Calculated properties

| formula | symmetry | case | experiment | functional | remark | result |
|---|---|---|---|---|---|---|
| SnC | I-4m2 | - | - | GGA-PBEsol | - | mass density 6.602 g/cm3; average distance from each atom to its closest neighbor 2.072 Å; length of lattice vector a 3.486 Å; unit-cell parameter c 27.05 Å; mean first-shell distance at the Sn site 2.155 Å |
| NbHf₄N₅ | R3̄m, No. 166 | - | - | r2SCAN meta-GGA | - | volume 11 A^3/atom |
| 1T-PtSe₂ | P3̄m1, No. 164 | (0001) plane strained biaxially by +0.8% | unstrained PtSe2 (P-3m1): volume = 20.18 Å³/atom (diffraction) | optB88-vdW | doubtful: it relaxed to a cell whose proportions differ from the given one's by over 8% | volume 22 A^3/atom |
| perite (BiPbO₂Cl) | - | -3% equibiaxial strain in (100), other strain components zero | - | GGA-PBEsol | - | lowest zone-center optical phonon frequency (negative if imaginary) 73.25 cm-1; mean clamped-ion dielectric constant 6.266; mean long-wavelength refractive index 2.503 |